Simulation summary

With DFT-LDA, we obtain for a (001) slab of monoclinic Ba3Si2As4 in C2/c, #15 (12.9 Å thick layer) an ionization potential of 3.68 eV.
With HSE06 hybrid DFT, we obtain for a (010) slab of monoclinic Hf2TiMoSi2 in P2_1/m, #11 (10.5 Å thick layer) a density of states within about 0.2 eV of the Fermi level of 0.522 states/eV per atom.
Calculations on tetragonal Ca2Pt3PdAl4 in P-4m2, #115 with r²SCAN-L yield a density of states within about 0.4 eV of the Fermi level of 0.487 states/eV per atom.
In experiments on TiCo3 (Pm-3m), the volume is 11.80 Å³/atom (diffraction). Calculations on L12 TiCo3 in Pm-3m, #221 with DFT (PBEsol) (remark: doubtful: the cell isn't fully relaxed) yield a volume of 11.1 Å³/atom.
Calculations on iron-site sodium in α-iron disilicide (25% Na doping) with vdW-DF-cx yield a density of states within about 0.4 eV of the Fermi level of 0.408 states/eV per atom, a spin polarisation near the Fermi level of 13.64 %, a net spin moment of the cell of 2.014 μB and a largest spin moment on one atom of 0.893 μB.
With WC, we obtain for a (111) slab of cubic Rb2NbCl6 in Fm-3m, #225 (17.2 Å thick layer) a density of states within about 0.2 eV of the Fermi level of 1.192 states/eV per atom.
With BEEF-vdW, we obtain for tetragonal LaPtRhGe2 in P4/nmm, #129 (remark: doubtful: it includes the strain energy of another functional's geometry) a formation energy of -0.91 eV/atom.
Experiment gives undoped AgAlS2 (chalcopyrite, I-42d) a band gap of 3.13 eV. Calculations on silver-site titanium in trigonal silver aluminum sulfide (AgAlS2) in P3m1, #156 (sublattice concentration 1/9) with MS1 yield a calculated widest gap near the Fermi level of 1.521 eV and a calculated gap between filled and empty levels of 0.296 eV.
Calculations on a (001) slab of monoclinic Ge3Te4 in C2/m, #12 (12.4 Å thick layer) with DFT (PBEsol) yield a density of states within about 0.2 eV of the Fermi level of 0.359 states/eV per atom.
Calculations on Rb2NaAs in P63/mmc with MACE-MPA-0 (machine-learned potential) yield a shear modulus (Hill average) of 7.24 GPa, a Young's modulus (Hill average) of 17.95 GPa, an elastic constant C11 of 28.74 GPa, an elastic constant C12 of 12.47 GPa, an elastic constant C13 of 6.94 GPa and an elastic constant C33 of 10.15 GPa.
With mBJ, we obtain for triclinic Cu4ZnCdSi2S4Se4 in P1, #1 a hole mass (harmonic mean over directions) of 0.740 m_e.
With r²SCAN+rVV10, we obtain for niobium-site bismuth (site 1 of 2) in trigonal ZrNb2MoS8 in P3m1, #156 (sublattice concentration 1/6) (remark: doubtful: a missing or small moment may come from starting with too little spin, or none) a density of states within about 0.4 eV of the Fermi level of 0.408 states/eV per atom, a net spin moment of the cell of 0.004 μB and a largest spin moment on one atom of 0.002 μB.
Calculations on monoclinic MoRuGe4 in P2_1/m, #11 with BEEF-vdW yield a calculated band gap of 0.00 eV.
Calculations on a (101) slab of tetragonal Hf5AlPb2 in I4/mcm, #140 (7.4 Å thick layer) with DFT (PBEsol) yield a work function of 3.76 eV.
With r2SCAN meta-GGA, we obtain for copper-site gallium in cubic SrCu3O4 in Pm-3n, #223 (sublattice concentration 1/12) a substitution energy of -1.71 eV.
Calculations on tellurium-site chlorine in chalcopyrite copper gallium telluride (sublattice concentration 1/16) with HSE06 hybrid DFT (remark: doubtful: it includes the strain energy of another functional's geometry) yield a substitution energy of 0.93 eV.